DFT results

crystal  symmetry  theory  B<sub>0</sub> [GPa]  measured
K<sub>2</sub>PbSSe  P2<sub>1</sub>/m, monoclinic  PBEsol  15  -
Ge<sub>3</sub>Te  P4/mmm, tetragonal  PBEsol  64  -
PbLiCsF6  #149  SevenNet-l3i5 (machine-learned potential)  21  -
MgCdSeS  Pc, monoclinic  PBEsol  48  -
Cu-In compound Cu<sub>7</sub>In  Fm-3m, cubic  PBEsol  147  -
LaCu<sub>2</sub>GaGe (lanthanum copper gallium germanide)  I4mm, tetragonal  PET-OMAD-S (machine-learned potential)  90  -
K5AuBr4  C2/m  PBEsol  15  -
rock-salt HfC  Fm-3m  r2SCAN  253  bulk modulus = 242 GPa (room-temperature experiment of Brown et al. 1966)